Calculated properties

When Be3Cd5S7Te (Cm) (under uniaxial strain of -2% in the [010] direction) is calculated with r²SCAN, the V/N is 22 Å3/atom.
We ran GGA-PBEsol on CoHf2V3 (R-3m) (at 5 gigapascals) and found that its V/N is 15 Å3/atom.
When Cl2PtS (P-1) is calculated with vdW-DF-C09 (remark: doubtful: it relaxed to a cell whose proportions differ from the given one's by over 8%), the V/N is 21 Å3/atom.
We ran PET-OMat-S (machine-learned potential) on O6Pd2Sr (P-31m) and found that its V/N is 14 Å3/atom.
We ran r²SCAN on MgNa4Se8Si2Zn (Amm2) (at 2 gigapascals) and found that its V/N is 25 Å3/atom.
We ran GGA-PBEsol on Al5Co2 (R-3m) (without spin polarization) and found that its V/N is 14 Å3/atom. In experiments on Al5Co2 (P63/mmc), the volume is 13.67 Å³/atom (diffraction).
We ran PET-OMat-S (machine-learned potential) on Co3Cu2Ni2 (R3m) (at 6 gigapascals) and found that its V/N is 11 Å3/atom.
We ran r²SCAN+D3(BJ) on Au2TeBr6 (R-3) and found that its V/N is 29 Å3/atom.
When C3Cr2Mo2 (C2/m) is calculated with SevenNet-l3i5 (machine-learned potential), the V/N is 11 Å3/atom.
When Cd2InNaS4 (Amm2) is calculated with r²SCAN, the V/N is 26 Å3/atom.
We ran MACE-MPA-0 (machine-learned potential) on niobium pentoxide (Pmma) (-1% isotropic strain within the (001) plane) and found that its V/N is 13 Å3/atom. Experimentally, unstrained Nb2O5 (C2/c) has a volume of 11.91 Å³/atom (diffraction).
When AgAuSiTe4Zn (I-4) is calculated with r²SCAN, the V/N is 30 Å3/atom.
When Hf2ZrGeO8 (I-42m) is calculated with SevenNet-0 (machine-learned potential), the V/N is 11 Å3/atom.
We ran rev-vdW-DF2 on AlCdRh4Sc2 (P4/mmm) and found that its V/N is 16 Å3/atom.
We ran GGA-PBEsol on V5W2 (R-3m) and found that its V/N is 14 Å3/atom.
We ran GGA-PBEsol on Sc3Pd2Hg (P4/mmm) and found that its V/N is 19 Å3/atom.
We ran GGA-PBEsol on Sr3RuS6 (R-3c) and found that its V/N is 21 Å3/atom.
We ran r²SCAN on cubic cesium lead bromide and found that its V/N is 42 Å3/atom. As measured, it has a volume of 40.45 Å³/atom (diffraction).
We ran r²SCAN+D3(BJ) on osmium tetrachloride (Cmmm) and found that its V/N is 24 Å3/atom.
We ran r²SCAN on TaNi4Al5 (P4/mmm) and found that its V/N is 13 Å3/atom.
When Al2GaP2As (Imm2) is calculated with WC, the V/N is 21 Å3/atom.
We ran rev-vdW-DF2 on ordered PtS1.5Te0.5 (P-1) and found that its V/N is 20 Å3/atom.
We ran rVV10 on C16H4Cl4N4 (P-1) (+0.5% isotropic strain within the (010) plane) and found that its V/N is 12 Å3/atom. In experiments on unstrained C16H4Cl4N4 (P-1), the volume is 12.89 Å³/atom (296 K, diffraction).
We ran r²SCAN on BaSr3SeTe3 (Amm2) and found that its V/N is 38 Å3/atom.
We ran GGA-PBEsol on hafnium oxide (Pca21) and found that its V/N is 11 Å3/atom. Measurements on HfO2 (P21/c) find a volume of 11.53 Å³/atom (diffraction).
When Cu2HgSnTe4 (I-42m) (+3% isotropic strain within the (100) plane) is calculated with optPBE-vdW, the V/N is 32 Å3/atom.
When Zn2Gd (Fd-3m) (+2% uniaxial strain along [110]) is calculated with GGA-PBEsol, the V/N is 19 Å3/atom.
We ran PET-MAD-S 1.6 (machine-learned potential) on AlTa2W (P4/mmm) and found that its V/N is 17 Å3/atom.
When Fe3Pd4 (C2/m) is calculated with GGA-PBEsol, the V/N is 13 Å3/atom.
We ran r²SCAN on BiCl6Ga (R-3) and found that its V/N is 25 Å3/atom.
We ran r²SCAN+D3(BJ)-ATM on aluminum diboride (P6/mmm) (under uniaxial strain of -1% in the [1-100] direction) and found that its V/N is 8 Å3/atom.
We ran r²SCAN+D3(BJ) on rhombohedral bismuth telluride and found that its V/N is 35 Å3/atom. In experiments on it, the volume is 33.95 Å³/atom (diffraction).